{"compound": "MoSeTe", "space_group": "P6₃mc, No. 186", "method": "HSE06 with spin-orbit coupling", "calculated energy gap [eV]": 1.08}
{"compound": "BaCu₂GeTe₄", "space_group": "P3₁21, No. 152", "method": "HSE", "calculated energy gap [eV]": 0.88}
{"compound": "Ge₃Se₄Sn", "space_group": "R3m, No. 160", "method": "HSE", "calculated energy gap [eV]": 0.48}
{"compound": "LiGaO2", "space_group": "I-42d", "method": "DD-r²SCANH with spin-orbit coupling", "calculated energy gap [eV]": 6.79, "experiment": "LiGaO2 (Pna21): band gap = 5.6 eV (powder, optical band gap)"}
{"compound": "B₆Ti₃V", "space_group": "Amm2, No. 38", "method": "r²SCAN", "calculated energy gap [eV]": 0.00}
{"compound": "moissanite-6H (carborundum)", "method": "DD-RSH-CAM", "calculated energy gap [eV]": 3.14, "experiment": "band gap = 3.03 eV (6H, 0 K, indirect)"}
{"compound": "BiFTe", "space_group": "P4/nmm, No. 129", "method": "r²SCAN", "calculated energy gap [eV]": 0.60}
{"compound": "Ca₄LiNaO₂Sb₂", "space_group": "P4̄m2, No. 115", "method": "HSE", "calculated energy gap [eV]": 1.77}